GeAs$_2$S$_2$Te$_2$ (space group Imm2) / rVV10 / calculated band gap 0.00 eV
Ba2CaOsO6 (space group Fm-3m), +2.25% biaxial strain in the (111) plane / r²SCAN / calculated band gap 0.00 eV
Sr$_2$ZrTiO$_6$ (space group Fm$\bar{3}$m), at the lattice parameters of Ba$_2$ZrTiO$_6$ / PBEsol / calculated band gap 2.29 eV
h-WO$_3$ (space group P6/mmm), uniaxially strained by +1.6% along [0001], zero transverse strain / HSE06@PBE / calculated band gap 2.17 eV [experimental value: WO3 (hexagonal, P6/mmm): band gap 2.74 eV (nanostructure, UV-vis diffuse reflectance)]
Sn2Sb2Te5 (space group R3m), +2% biaxial strain in the (0001) plane / r2SCAN+rVV10 / calculated band gap 0.00 eV
Mn$_2$TiSnO$_6$ (space group R3) / HSE06 / calculated band gap 2.74 eV
Cd3Mg3S5Te (space group P3m1), +4.5% shear strain between [0001] and [1-100] / PBE0@PBE / calculated band gap 1.67 eV
Ru2CoAl3 (space group P-3m1) / PBE / calculated band gap 0.00 eV
Zn$_2$STe (space group P3m1) / r²SCAN / calculated band gap 0.88 eV [experimental value: ZnS0.5Te0.5 (alloy): band gap 2.36 eV]
SnSi$_5$C$_6$ (space group C2), +2.4% biaxial strain in (100), no Poisson relaxation / GLLB-SC / calculated band gap 2.59 eV
In$_3$P$_2$As (space group I$\bar{4}$m2), +1.6% biaxial strain in (100), no Poisson relaxation / HSE06 / calculated band gap 0.79 eV
w-BN (space group P63mc) / non-SCC DFTB (tight binding) / calculated band gap 8.85 eV [experimental value: BN (phase not stated): band gap 5.9 eV (298 K)]
Mn$_3$Co$_3$Sn$_2$ (space group P$\bar{4}$m2), -1.6% biaxial strain parallel to (001) / rSCAN / calculated band gap 0.00 eV
Pd$_5$Hg (space group P3m1), -1% biaxial strain parallel to (11$\bar{2}$0) / optB88-vdW / calculated band gap 0.00 eV
WV3S4Te4 (space group P3m1) / HSE06 / calculated band gap 0.00 eV
TaWMo$_2$N$_4$ (space group P3m1), +1% [0001] uniaxial strain / PBEsol / calculated band gap 0.00 eV